DFT results

zinc telluride [F-43m], (110) plane strained biaxially by +1.5%, remaining dimensions unchanged | DFT (PBEsol) | wavenumber of the lowest-lying optical phonon at the Brillouin zone centre (negative if imaginary): 170.3 1/cm
orthorhombic ZnSiN2 [Pna21], +2.25% shear strain between [010] and [001] | SevenNet-0 (machine-learned potential) | strain energy E_s: 1.708 meV atom⁻¹ | stress in shear: 2.291 GPa
SnSe2, sheet | HSE03 | computed smallest direct gap: 1.643 eV
HfZrS2Se2 [P-3m1], ε_biax = -1% in the (0001) plane | LDA (VWN) | computed E_gap: 0.00 eV
Sc3InGa2N6 [P3m1], (0001) plane strained biaxially by -3.6%, remaining dimensions unchanged | PET-OMat-S+D3(BJ) (machine-learned potential) | strain energy E_s: 48.98 meV atom⁻¹ | mean in-plane stress (negative in compression): -21.69 GPa
cubic zirconium oxide [Fm-3m] | GW (G0W0@PBE) | computed E_gap: 4.77 eV [experiment: band gap = 5.8 eV (cubic fluorite, indirect)]
PdNi [P-6m2], ε_biax = +0.75% in the (10-10) plane | SevenNet-l3i5 (machine-learned potential) | volume per atom: 13.5 Å3/atom
NaNbNCl [P-6m2] | DFT (PBEsol) (remark: doubtful: the k-mesh, or the interpolation on it, may be too coarse) | D(E) averaged from about 0.2 eV below to about 0.2 eV above E_F: 0.515 states/eV per atom
ordered Hg0.5Zn0.5S [P63mc], +0.8% strain applied along the [11-20] axis | MACE-MPA-0+D3(BJ) (machine-learned potential) (remark: without LO-TO splitting) | highest optical phonon frequency at Γ: 327 1/cm
Si2COS [Cc], -2.4% strain applied along the [010] axis | WC | computed smallest direct gap: 2.770 eV
MgNi2O3 [P-3m1], (0001) plane strained biaxially by -3%, remaining dimensions unchanged | DFT (PBEsol) (remark: without LO-TO splitting) | highest optical phonon frequency at Γ: 645 1/cm
Ag2Mn3VO8 [P31c] | r2SCAN meta-GGA | net magnetic moment μ: 0.86 μB per atom
YAlN2 [P-6m2] | r2SCAN meta-GGA | B_0: 155 GPa
Ba2SrTi3O9 [P4mm], (001) plane strained biaxially by +2.4%, remaining dimensions unchanged | DFT (PBEsol) | electron effective mass m*: 0.61 m_e
ordered WGe0.2Si1.8 [Fmm2], -0.8% strain applied along the [010] axis | DFT (PBE) | longest W–neighbour distance in the first coordination sphere: 2.674 Å | average transverse strain: 0.110 %
willemite-II trisilicon tetranitride [I-43d], ε_biax = +3% in the (001) plane | vdW-DF-C09 | volume per atom: 10.0 Å3/atom [experiment: unstrained Si3N4 (P63/m): volume = 10.42 Å³/atom (diffraction)]